First-principles data

[DFT-PBEsol] tetragonal FH5Rb2Sn (space group I4mm), +2.25% uniaxial strain along [100]: volume per atom = 17.0 Å^3/atom
[DFT-HSE06] rhombohedral Hg2SSe4Zn3 (space group R3m): volume per atom = 24.9 Å^3/atom
[DFT (LDA)] cubic Mg3Ni (space group Pm-3m): volume per atom = 16.4 Å^3/atom
[r²SCAN+rVV10] PtS2 (space group P21/c): volume per atom = 19.5 Å^3/atom; vs expt.: PtS2 (P-3m1): volume = 18.26 Å³/atom (diffraction)
[PET-OMat-S (machine-learned potential)] orthorhombic BC3W3 (space group Imm2): volume per atom = 10.3 Å^3/atom
[DFT-r2SCAN] rhombohedral LiNbS3 (space group R-3): volume per atom = 19.7 Å^3/atom
[r²SCAN+D3(BJ)] Po3Sb2 (space group R-3m): volume per atom = 34.4 Å^3/atom
[DFT-r2SCAN] cubic IrMo7 (space group Fm-3m): volume per atom = 15.6 Å^3/atom
[WC] trigonal F6LiNaTi (space group P312): volume per atom = 11.7 Å^3/atom
[DFT-PBEsol] tetragonal HgPb4SSe4 (space group I4/m): volume per atom = 26.9 Å^3/atom
[rigid-ion Morse (force field)] tetragonal O10Si3Sr4 (space group I4/mmm): volume per atom = 11.3 Å^3/atom
[rev-vdW-DF2] trigonal Br6GeMn2 (space group P-31m): volume per atom = 27.4 Å^3/atom
[rVV10] trigonal Re2S3Te5Ti2 (space group P3m1): volume per atom = 24.1 Å^3/atom
[r²SCAN+SOC] trigonal CN4Ta3W2 (space group P3m1): volume per atom = 10.6 Å^3/atom
[DFT-HSE06] KPH (space group P1) (remark: doubtful: two programs disagree under PBEsol): volume per atom = 26.0 Å^3/atom
[PET-OMat-S (machine-learned potential)] tetragonal Cl5STl2V (space group I4mm): volume per atom = 27.5 Å^3/atom
[SevenNet-0 (machine-learned potential)] rhombohedral In4SSe (space group R-3m), at 2 GPa: volume per atom = 25.9 Å^3/atom
[DFT-HSE06] Sc5Ga4 (space group C2/m): volume per atom = 19.8 Å^3/atom
[MACE-MPA-0 (machine-learned potential)] tetragonal AlW (space group I41/amd): volume per atom = 15.0 Å^3/atom
[DFT-PBEsol] WC-type zirconium monotelluride, +1.2% uniaxial strain along [11-20]: volume per atom = 23.5 Å^3/atom; vs expt.: unstrained ZrTe (P-6m2): volume = 23.63 Å³/atom (diffraction)
[DFT-PBEsol] Ti6Co5Ni (space group Immm): volume per atom = 12.8 Å^3/atom
[DFT-PBEsol] tetragonal CoFe6NiPt2 (space group P4mm), at 2.5 GPa: volume per atom = 11.9 Å^3/atom
[PET-OMat-S (machine-learned potential)] monoclinic CoLa4PdSn8 (space group Cm): volume per atom = 26.9 Å^3/atom
[PET-OMAD-S (machine-learned potential)] rhombohedral As6Ga4In3Sb (space group R3m), +1% biaxial strain in the (0001) plane: volume per atom = 26.3 Å^3/atom